DFT results

crystal & symmetry & system & lab value & method & remark & result \\
\hline
La6Co2Mn & P-31m & - & - & SevenNet-0 (machine-learned potential) & - & volume 31 Å³/atom \\
Au₂LaSi₂ & #129 & - & Au2LaSi2 (I4/mmm): volume 19.15 Å³/atom (diffraction) & PET-OMat-S (machine-learned potential) & - & volume 20 Å³/atom \\
NbMoC₂ & #187 & P = 5 GPa & - & mBEEF & - & electronic DOS in a window of about ±0.2 eV centered on the Fermi energy 0.392 states/eV per atom; average Fermi velocity 4.526 10⁵ m/s \\
Zr₂Cu₄Te₅S & #8 & - & - & HSE06 hybrid DFT & - & smallest first-neighbour distance of sulfur 2.293 Å; maximum first-shell S–neighbour separation r_max 2.538 Å \\
Pb₄GeSi₇ & #156 & P = 8 GPa & - & r2SCAN meta-GGA & - & volumetric change -11.23 % \\
Bi₂Sr₃S₄Te₂ & #166 & - & - & HSE06+D3(BJ) & without LO-TO splitting & highest-frequency Γ mode without LO–TO splitting 285 cm^-1 \\
Cu2CdGeSeS3 & P1 & - & - & DFT-LDA & - & me* 0.08 mₑ \\
AlGa₄P₅ & #119 & P = 6 GPa & - & TASK & doubtful & n(193 nm) 2.334 \\